Computed values

| formula | symmetry | system | theory | remark | result | measured |
|---|---|---|---|---|---|---|
| In1 O4 Sc1 Zn1 | R3m, no. 160 | at a pressure of 12 GPa | DFT-LDA | - | lattice parameter a 3.315 Å; cell length c 25.35 Å; crystallographic density D_x 5.970 g/cm3; ⟨d_NN⟩ 1.967 Å; distance from zinc to the closest atom in its first coordination shell 1.907 Å; d_max from Zn to its first coordination shell 1.966 Å | - |
| ordered Ga0.5Al1.5O3 | R3, no. 146 | - | GGA-PBEsol | - | lattice parameter a 4.835 Å; cell length c 13.13 Å; crystallographic density D_x 4.623 g/cm3; ⟨d_NN⟩ 1.874 Å | - |
| hexaiododisilane | C2/m, no. 12 | at the lattice parameters of SiBr3 | r2SCAN+D3(BJ) | - | lowest optical-branch frequency at the BZ center (negative for an imaginary mode) 31.29 cm^-1 | - |
| Ag5In3Sb4 | Pmm2 | +1.8% shear strain between [001] and [010] | GGA-PBEsol | doubtful | density of states within about 0.4 eV of the Fermi energy 0.379 states/eV per atom | - |
| ordered CdS0.5Se0.5 | P-6m2, no. 187 | - | r²SCAN | - | lattice parameter a 3.933 Å; cell length c 6.567 Å; crystallographic density D_x 6.340 g/cm3; ⟨d_NN⟩ 2.788 Å; distance from cadmium to the closest atom in its first coordination shell 2.773 Å; d_max from Cd to its first coordination shell 3.382 Å | - |
| Ge2 Sn1 Te3 | I4/mmm, no. 139 | - | GGA-PBEsol | - | lowest optical-branch frequency at the BZ center (negative for an imaginary mode) -79.91 cm^-1 | - |
| ordered InTe0.5S0.5 | Fmmm, no. 69 | - | DFT-LDA | - | volume 26.6 Å^3/atom | - |
| scandium aluminate | Cm, no. 8 | -1.2% [001] uniaxial strain | rigid-ion Morse (force field) | - | volume 11.2 Å^3/atom | unstrained ScAlO3 (Pnma): volume = 9.30 Å³/atom (293 K, diffraction) |
| Co3NiFe4 | Im-3m | -4.5% uniaxial strain along [001] | GGA-PBE | - | density of states within about 0.2 eV of the Fermi energy 1.013 states/eV per atom; electron spin polarization in an energy window around E_F -70.94 %; highest spin moment of any atom 2.752 μB; strain energy 5.442 meV atom⁻¹; uniaxial stress σ (positive in tension) -4.051 GPa | - |
| ordered Mg0.5Cd0.25Zn0.25Te | R3m, no. 160 | - | GGA-PBE | - | m_e* 0.12 m0 | - |
| Ir3CuAl12 | Pmm2 | at 2.5 GPa | DFT-LDA | - | density of states within about 0.4 eV of the Fermi energy 0.265 states/eV per atom | - |
| ordered Ga0.75Al0.25As | P-4m2, no. 115 | ε_biax = -1% in the (001) plane | PBE0+D4 | - | calculated band-gap energy 2.28 eV | Ga0.75Al0.25As (alloy, F-43m): band gap = 1.81 eV (film, 300 K, direct, reflectivity) |